Simulation summary

Crystal & Symmetry & Theory & Volume per atom [A^3/atom] & measured \\
\hline
I-Cu2WS4 & I-42m & DFT-LDA & 20 & - \\
Ta$_{2}$VMoO$_{6}$ & R3, #146 & DFT (PBEsol) & 11 & - \\
Ge$_{3}$C & P$\bar{4}$m2, #115 & DFT (PBEsol) & 17 & - \\
Ca$_{4}$Bi$_{2}$S & Fmmm, #69 & MACE-MPA-0 (machine-learned potential) & 32 & - \\
C40 TaGe$_{2}$ & - & DFT (PBE) & 16 & volume 15.79 Å³/atom (diffraction) \\
ordered CdS$_{0.25}$Se$_{0.25}$Te$_{0.5}$ & R3m & PET-OMat-S (machine-learned potential) & 32 & - \\
K$_{2}$Ag$_{2}$SiGeO$_{6}$ & C2, #5 & DFT (PBEsol) & 15 & - \\
rhombohedral LaGaO$_{3}$ & R$\bar{3}$c, #167 & DFT (PBEsol) & 12 & volume 11.91 Å³/atom (diffraction) \\
B20 RuGe & P2$_{1}$3, #198 & DFT (PBEsol) & 14 & - \\
Pt2Sn3 & P63/mmc & r2SCAN meta-GGA & 22 & volume 21.08 Å³/atom (diffraction) \\
CsNaSe & F$\bar{4}$3m, #216 & r²SCAN+D3(BJ) & 40 & CsNaSe (P4/nmm): volume 33.56 Å³/atom (diffraction) \\
HgCdSeTe & Pmm2, #25 & Stillinger-Weber (force field) & 31 & - \\
VWTa$_{2}$Ge$_{2}$Si$_{6}$ & I4mm, #107 & MACE-MPA-0 (machine-learned potential) & 14 & - \\
In2AlGaSb4 & Pm & DFT (PBE) & 33 & - \\
ordered NbBr$_{2.5}$Cl$_{1.5}$ & Cm, #8 & vdW-DF-cx & 26 & - \\
SnSi$_{2}$Ge$_{3}$ & Cmc2$_{1}$, #36 & PET-OMAD-S (machine-learned potential) & 23 & - \\
SiSe$_{2}$ & I$\bar{4}$2d, #122 & PET-MAD-S 1.6 (machine-learned potential) & 26 & SiSe2 (Ibam): volume 28.28 Å³/atom (diffraction) \\
H2CdO2 & P-3m1 & rev-vdW-DF2 & 10 & H2CdO2 (Cm): volume 9.85 Å³/atom (diffraction) \\
HfSi$_{2}$N$_{4}$ & R3m, #160 & GFN1-xTB (tight binding) & 10 & - \\
CaCu$_{2}$O$_{3}$ & Pmmn, #59 & DFT (PBE) & 13 & - \\
MgCdIn$_{4}$O$_{8}$ & F$\bar{4}$3m, #216 & DFT (PBEsol) & 13 & - \\
Sc$_{2}$TaNbO$_{8}$ & Cm, #8 & MACE-MPA-0 (machine-learned potential) & 13 & - \\
ordered In$_{0.5}$Ga$_{0.5}$AlSe$_3$ & P1 & DFT (PBEsol) & 26 & - \\
ScZr$_{3}$Si$_{4}$ & Imm2, #44 & DFT (PBE) & 18 & - \\
PbCd5Se5Te & Cm & DFT (PBEsol) & 30 & - \\
Ga$_{3}$Al$_{2}$P$_{2}$As$_{3}$ & Cm, #8 & DFT (PBEsol) & 22 & - \\
InTe & R3m, #160 & PBE+D3(BJ) & 35 & InTe (Fm-3m): volume 29.22 Å³/atom (diffraction) \\
Bi-I & - & MACE-MPA-0 (machine-learned potential) & 37 & volume 35.07 Å³/atom (78 K, diffraction) \\
MgCdZnO3 & P3m1 & DFT (PBEsol) & 13 & - \\
Cu$_{6}$Zn & C2/m, #12 & PET-OMat-S (machine-learned potential) & 12 & - \\
ZrTiO4 & C2/m & MACE-MPA-0 (machine-learned potential) & 14 & - \\
CoFe7N2 & P4/mmm & DFT (PBE) & 11 & - \\